Calculated properties

tetragonal Cu₄Ni(101) surface [I4/mmm, #139], 5.0 Å film by DFT-HSE06 (remark: doubtful: it includes the strain energy of another functional's geometry) → γ_surf 1.67 J m-2
tetragonal GaSrSi [I4₁md, #109], neutral Cᵢ defect, 30-atom cell by DFT-r2SCAN → DOS within ~0.4 eV of EF 0.353 states/eV per atom
NiHfAs2 [P4/nmm], (100) surface, 7.6 Å film by DFT-HSE06 → calculated Eg 0.00 eV
Mg4Pt5Al [P4/mmm], neutral Mg-on-Pt antisite (site 1 of 3), 40-atom cell, from the pure elements by DFT-r2SCAN → ΔEf 1.69 eV
hexagonal Al₃TiZr₂(101̄0) surface [P6₃/mmc, #194], 14.0 Å film by BEEF-vdW → DOS within ~0.2 eV of EF 1.082 states/eV per atom
monoclinic TaKO₃ [C2/m, #12], Ti_{Ta} defect (5-fold site), 25% Ti by TM → calculated maximum gap around the Fermi energy 3.319 eV, calculated occupied-unoccupied gap 0.334 eV [observed: undoped TaKO3 (Pm-3m): band gap = 3.5 eV (powder, diffuse reflectance)]
double perovskite NbEuBa₂O₆ [I4/m, #87], neutral V_{O} defect (6-fold site), 30-atom cell by DFT-PBEsol → DOS within ~0.4 eV of EF 0.810 states/eV per atom, degree of spin polarisation around EF 99.56 %, total magnetization of the cell 20 μB, maximum local spin moment 6.314 μB
orthorhombic MoW₄Nb(010) surface [Amm2, #38], 7.9 Å film by DFT-r2SCAN → calculated Eg 0.00 eV
monoclinic HgCuO₂(010) surface [C2/m, #12], 7.5 Å film by HSE12 → total magnetic moment per atom 0.05 μB per atom
orthorhombic Au₃Pt₅Ti [Imm2, #44] by DFT-r2SCAN → DOS within ~0.4 eV of EF 0.547 states/eV per atom, ΔE_mix vs. I4/mmm TiPt₈ and I4/mmm TiAu₈ 10.94 meV per atom
monoclinic Sn₃PbS₄ [Pm, #6], neutral Pbᵢ defect, 32-atom cell by vdW-DF3-opt1 → calculated maximum gap around the Fermi energy 0.538 eV, calculated occupied-unoccupied gap 0.000 eV
D011 Al₃Ni, Sn_{Ni} defect, 1 in 8 by DFT-HSE06 → DOS within ~0.4 eV of EF 0.204 states/eV per atom
monoclinic Pd₅V₂(001) surface [C2/c, #15], 7.0 Å film by TASK → DOS within ~0.2 eV of EF 0.772 states/eV per atom, degree of spin polarisation around EF 50.34 %, maximum local spin moment 2.279 μB
orthorhombic KH₂PO₄ [Fdd2, #43], Si_{P} defect, 1 in 4 by DFT-PBEsol → calculated maximum gap around the Fermi energy 5.400 eV, calculated occupied-unoccupied gap 0.031 eV [observed: undoped KH2PO4 (I-42d): band gap = 6.95 eV (298 K)]
trigonal In₂Ca₂S₅ [P3̄m1, #164], two-dimensional (2D) nanosheet, 1 layer by r²SCAN+D3(BJ) → IP 5.88 eV
Sc2AgGa2 [P4/mbm], (100) surface, 13.4 Å film by DFT-r2SCAN → WF 3.73 eV
TaPd2Cu [I4/mmm] by rev-vdW-DF2 → ΔHf -0.34 eV per atom
tetragonal AgPd₂Zr [P4/mmm, #123], neutral V_{Ag} defect, 32-atom cell, from the pure elements by PET-MAD-S 1.6 (machine-learned potential) → ΔEf 1.01 eV
tetragonal CdCu₂Yb₅ [I4/mcm, #140], neutral V_{Cd} defect, 32-atom cell by N12 (remark: doubtful) → DOS within ~0.4 eV of EF 0.611 states/eV per atom
Ag5Al [P-62m], (10-10) surface, 17.1 Å film by DFT-HSE06 → WF 3.96 eV
tetragonal ZnRuBaP(100) surface [P4/nmm, #129], 5.9 Å film by DFT-r2SCAN → DOS within ~0.2 eV of EF 0.615 states/eV per atom
tetragonal MoTi₂Ge₂(101) surface [P4/mbm, #127], 12.3 Å film by SOGGA → DOS within ~0.2 eV of EF 0.653 states/eV per atom
Ba4Si2Te5S3 [P1] by DFT (LDA) (remark: doubtful: it includes the strain energy of another functional's geometry) → ΔE_mix vs. Ama2 Ba₂SiS₄ and Ama2 Ba₂SiTe₄ -16.64 meV per atom
In5Al [Fmmm], Ga substituting for Al, 1 in 4 by DFT-HSE06 → DOS within ~0.4 eV of EF 0.388 states/eV per atom